Calculated properties

Crystal; Symmetry; System; Functional; Remark; Result; experiment
hexagonal Na3Sb; P63/mmc; -; PBEsol; -; lowest zone-centre optic mode frequency (negative when imaginary) 44.65 cm⁻¹; -
CuAu-I ordered In₀.₅Ga₀.₅As; #115; -0.75% biaxial strain in the (001) plane; r2SCAN; -; "E(ε) − E(0) 0.917 meV/atom; average in-plane stress (σxx + σyy)/2 (tensile > 0) -0.750 GPa"; -
AuC₄Rb₄Rh; #164; -; MACE-MPA-0 (machine-learned potential); -; second-order elastic constant C44 4.81 GPa; -
HfZrSe4; -; sheet; PBEsol; -; calculated smallest direct gap 0.290 eV; -
Se₅TaV; #107; -; r2SCAN; -; "mean density of states in a window of roughly ±0.2 eV centred on EF 0.447 states/eV per atom; spin polarisation near the Fermi level 57.41 %"; -
ordered Hg₀.₂₅Zn₀.₇₅S; #115; +2.4% biaxial strain in the (001) plane, other dimensions held; PBE; -; calculated smallest direct gap 1.097 eV; -
NiPd; #166; -; PBEsol; -; volume 12.7 Å³ per atom; -
Cu₃Ni₃Sn₂; #166; at 5 GPa; PBEsol; -; mean density of states in a window of roughly ±0.2 eV centred on EF 0.451 states/eV per atom; -
Br₂Fe; -; 2D sheet; SevenNet-0 (machine-learned potential); -; lowest zone-centre optic mode frequency (negative when imaginary) 72.73 cm⁻¹; -
O₆Si₂Ti; #5; -; WC; doubtful: it includes the strain energy of another functional's geometry; enthalpy of formation -2.84 eV/atom; -
CoMo₂; #225; at 10 GPa; PBE; -; volume 15.0 Å³ per atom; -
In₃O₆Sc; #146; +1.6% biaxial strain in the (0001) plane; LAK; doubtful; hole effective mass (harmonic mean over directions) 2.485 m_0; -
Cs2AuInBr6; Fm-3m; on the lattice of Cs2AgInBr6; SevenNet-0 (machine-learned potential); without LO-TO splitting; highest optical phonon frequency at Γ 134 cm⁻¹; -
ordered Cd₀.₂₅Zn₀.₇₅S; #156; -; PBEsol; -; volume 20.5 Å³ per atom; -
CO₂; #46; -; PBEsol; -; volume 9.2 Å³ per atom; CO2 (Pa-3): volume 14.82 Å³/atom (150 K, diffraction)
AsB₂Ga₂N₃; #25; -; PBE0; -; calculated smallest direct gap 2.497 eV; -
Cu₃In₂PdSn₂; #6; -; PET-OMat-S (machine-learned potential); without LO-TO splitting; highest optical phonon frequency at Γ 193 cm⁻¹; -
Cu₃Se₂; #35; -2.4% biaxial strain in the (001) plane; r2SCAN; -; volume 17.0 Å³ per atom; unstrained Cu3Se2 (P-421m): volume 17.54 Å³/atom (diffraction)
ordered W₃Ga₀.₅Al₀.₅; #200; -2.4% uniaxial strain along [110]; PBEsol; -; calculated band gap Eg 0.00 eV; -
MoS₈Ti₂W; #156; -; HSEsol; -; calculated band gap Eg 0.00 eV; -
F₁₂Li₂TiW; #166; -; PET-MAD-S 1.6+D3(BJ) (machine-learned potential); -; volume 15.3 Å³ per atom; -
CaISbSr; #47; -; PBEsol; -; B0 31 GPa; -
SnSi5C6; P3m1; -; GFN1-xTB (tight binding); -; volume 11.6 Å³ per atom; -
HfO₆Sr₂Ti; #123; -; r2SCAN; -; enthalpy of formation -3.52 eV/atom; -
N₈Si₅Zr; #6; on the lattice of GeSi5N8; HSE06@PBE; -; calculated smallest direct gap 4.526 eV; -
LiNbO3-type MgO₃Si; -; -2.4% biaxial strain in the (0001) plane; rigid-ion Morse (force field); -; volume 8.6 Å³ per atom; unstrained MgO3Si (Pbca): volume 10.40 Å³/atom (diffraction)
S₆Sn₂Ti; #164; +2.4% biaxial strain in the (0001) plane; PET-OMat-S+D3(BJ) (machine-learned potential); -; volume 21.8 Å³ per atom; -
alpha-O₄TeV; #14; +4.5% uniaxial strain along [100]; PBE; -; net magnetic moment μ 0.17 μB/atom; -
NbY; #8; -1% uniaxial strain along [100]; MACE-MPA-0 (machine-learned potential); doubtful: it relaxed to a cell whose proportions differ from the given one's by over 8%; volume 24.7 Å³ per atom; -
ITl; -; 2D sheet, +1% biaxial strain in its plane; PBE; -; ionization energy 5.42 eV; -
Na2KSe3; Amm2; -; PBE; -; calculated band gap Eg 0.26 eV; -
AgInZr₂; #99; on the lattice of Ti2AgIn; r2SCAN+SOC; -; "mean density of states in a window of roughly ±0.2 eV centred on EF 0.668 states/eV per atom; mean magnitude of the group velocity on the Fermi surface 3.763 10⁵ m/s"; -